ordered Cd$_{0.25}$Hg$_{0.5}$Zn$_{0.25}$S (space group Cm), uniaxial strain ε = -0.5% along [100] | r²SCAN | lowest optical phonon at the zone centre (negative if imaginary) 20.12 cm⁻¹
Cu$_2$GaSe$_4$Y (space group I$\bar{4}$2m) | HSEsol | volume 23.5 Å³ per atom
Br$_6$CsHgIn (space group P312) | HSE06 | calculated smallest direct gap 3.401 eV
CuIrRuTi (space group Pmmm) | LDA | calculated band gap 0.00 eV
MoPt2 (space group Immm) | LDA | volume 14.7 Å³ per atom; vs lab value: volume = 15.06 Å³/atom (diffraction)
Ag2O3 (space group Fdd2), -3% biaxial strain in the (100) plane | MACE-MPA-0 (machine-learned potential) | volume 12.9 Å³ per atom; vs lab value: unstrained Ag2O3 (Fdd2): volume = 12.36 Å³/atom (diffraction)
GaTi$_2$Zn (space group I4/mmm), lattice fixed to that of Ti$_2$ZnSn | r²SCAN | resistivity from phonons at 300 K (in the basal plane) 26.67 μΩ cm | resistivity from phonons at 300 K (along c) 50.91 μΩ cm | electron-phonon coupling constant λ 0.488 | electrons' mean free path at 300 K 3.510 nm
Hg2Ag3 (space group C2/m) | GGA-PBEsol | density of states within about 0.2 eV of the Fermi level 0.262 states/eV per atom
ordered In$_{0.5}$Al$_{0.5}$Se (space group C2/c) | r²SCAN | bulk modulus 20 GPa
Au$_2$GaLaZn (space group I$\bar{4}$m2) | PET-OMat-S (machine-learned potential) (remark: doubtful: it relaxed to a cell whose proportions differ from the given one's by over 8%; without LO-TO splitting) | highest zone-center phonon 156 cm⁻¹
Cu2ZnSnS4 (space group P-42m) | HSE06 | calculated band gap 1.17 eV
AlAs$_3$B$_2$ (space group I$\bar{4}$m2) | PET-OMAD-S (machine-learned potential) | volume 16.4 Å³ per atom
Rb$_2$ZrCl$_6$ (rubidium hexachlorozirconate) (space group R$\bar{3}$), +3.6% biaxial strain in (11$\bar{2}$0), no Poisson relaxation | rVV10 | calculated smallest direct gap 3.419 eV
LaGa2Si2 (space group P-3m1) | r2SCAN+rVV10 | density of states within about 0.2 eV of the Fermi level 0.381 states/eV per atom
LiNbO3-type ZnGeO3 (space group R3c) | r²SCAN (remark: without LO-TO splitting) | highest zone-center phonon 751 cm⁻¹
MoP (space group P-6m2), +1.5% shear strain between [0001] and [11-20] | r²SCAN | density of states within about 0.2 eV of the Fermi level 0.376 states/eV per atom | mean Fermi velocity 6.361 10⁵ m/s | Drude plasma energy (mean over directions) 5.489 eV | resistivity times mean free path, ρλ (mean over directions) 11.53 10⁻¹⁶ Ω m² | energy relative to the unstrained cell 1.744 meV/atom | shear stress 2.602 GPa